Compound & Symmetry & Case & Method & Remark & Mean atomic volume [A^3/atom] & lab value \\
\hline
AlVO4 & F-43m & at 1.5 GPa & hybrid DFT (HSE06) & - & 20.5 & - \\
alpha′-Ag3In & Pm-3m & +0.5% uniaxial strain along [111] & LAK & doubtful: the k-mesh, or the interpolation on it, may be too coarse & 20.5 & unstrained Ag3In (Pm-3m): volume = 17.79 Å³/atom (diffraction) \\
Be3CdSe2Te2 & C2 & - & TM & - & 21.9 & - \\
monoclinic Bi1 Na2 Te4 Y1 & P2/m, monoclinic & +2% biaxial strain parallel to (100) & DFT (r2SCAN) & - & 33.3 & - \\
Ba2Mg2CuAg & Imma & - & DFT (r2SCAN) & - & 31.1 & - \\
hexagonal boron monophosphide & P6̄m2, hexagonal & -3% uniaxial strain parallel to [11̄00] & r²SCAN+rVV10 & - & 16.0 & unstrained BP (F-43m): volume = 11.77 Å³/atom (diffraction) \\
full-Heusler Ba₂AuSb & - & - & DFT (PBEsol) & - & 33.4 & - \\
Pt3Pd3Ag3CdIn2 & Cmm2 & - & HSEsol & - & 16.2 & - \\
tetragonal Ge1 Mo3 Pt1 Si3 & P4mm, tetragonal & - & hybrid DFT (HSE06) & - & 14.1 & - \\
trigonal La3 Lu1 O6 & P3m1, trigonal & at p = 20 GPa & DFT (r2SCAN) & - & 13.7 & - \\
orthorhombic Cu2 S2 Sn1 Te2 Zn1 & Fmm2, orthorhombic & at p = 2 GPa & DFT (r2SCAN) & - & 23.3 & - \\
orthorhombic Ba2 Co1 Fe1 Mn2 P4 & C222, orthorhombic & - & DFT (PBEsol) & - & 17.4 & - \\
triclinic Br1 Cl5 Ga1 Lu1 Rb2 & P1, triclinic & - & DFT (r2SCAN) & - & 32.2 & - \\
CdZnSi2SbP3 & P1 & at 8 GPa & DFT (PBEsol) & - & 19.9 & - \\
orthorhombic tin(II) oxide & Pca2₁, orthorhombic & at p = 6 GPa & DFT (LDA) & - & 14.8 & SnO (P4/nmm) at ambient pressure: volume = 17.48 Å³/atom (diffraction) \\
rhombohedral Cd1 Mg1 Se1 Te1 & R3m, rhombohedral & - & DFT (PBEsol) & - & 30.3 & - \\